## Ga2Al3Sb5 (space group Imm2), (100) surface, 6.5 Å film
SCAN results
electron affinity: 4.79 eV

## D019 MgCd3 (space group P63/mmc), Hg substituting for Cd, 1 in 18
AM05 results
remark: doubtful: it includes the strain energy of another functional's geometry
substitution energy: -0.25 eV

## NiCu2(010) (space group Immm), 3.5 Å film
vdW-DF-cx results
density of states within about 0.2 eV of the Fermi level: 0.956 states/eV per atom

## Ta2NbVO10 (space group Pm), N replacing O (N_O) (site 9 of 10), 5% N
LAK results
net spin moment of the cell: 1 μB
largest spin moment on one atom: 0.610 μB

## beta-gallium sesquioxide(100), 17.7 Å film
PBE+D3(BJ) results
electron affinity: 4.53 eV
observed: electron affinity = 4 eV (single crystal, (100) face, photoemission spectroscopy)

## Na3AgGe2S6 (space group P1)
rSCAN results
remark: doubtful
hole mass (harmonic mean over directions): 1.360 m_e

## ordered Zr0.5Ti0.5C(110) (space group P4/mmm), 9.1 Å film
GGA-PBE results
mean distance to the nearest neighbour: 2.192 Å
distance between the film's outermost nuclei: 6.904 Å
shortest distance between two atoms: 2.077 Å

## FeCo2Ni (space group I-4m2)
PET-OMat-S (machine-learned potential) results
volume: 11.0 Å³/atom

## In3AlGa2Se6, sheet
r²SCAN results
remark: doubtful
ionization potential: 6.38 eV

## ScAl3O6 (space group P-3m1), (10-10) surface, 8.2 Å film
GGA-PBE results
mean distance to the nearest neighbour: 1.857 Å
distance between the film's outermost nuclei: 7.820 Å
shortest distance between two atoms: 1.744 Å

## Si (elemental silicon)
DFT-LDA results
longitudinal speed of sound in a polycrystal: 8.797 km/s
transverse speed of sound in a polycrystal: 5.253 km/s
elastic Debye temperature: 642.4 K
observed: longitudinal speed of sound = 9050 m/s (average value), transverse speed of sound = 5420 m/s (average value), Debye temperature = 650 K (diamond)

## α-elemental gallium, neutral B in an interstitial position (B_i), 32-atom cell
GGA-PBE results
largest shift of a host atom: 0.948 Å

## ordered SnAs0.5P0.5 (space group P4/mmm)
GGA-PBE results
transverse speed of sound in a polycrystal: 2.413 km/s
elastic Debye temperature: 280.5 K

## K2O6BrCl (space group R3m)
DFT-LDA results
transverse speed of sound in a polycrystal: 2.335 km/s
elastic Debye temperature: 312.6 K

## SiTeS (space group I212121)
GGA-PBE results
electron effective mass: 0.55 m_e

## TiNbB2 (space group Amm2), Ta substituting for Ti, 1 in 7
r2SCAN+D3(BJ) results
density of states within about 0.4 eV of the Fermi level: 0.344 states/eV per atom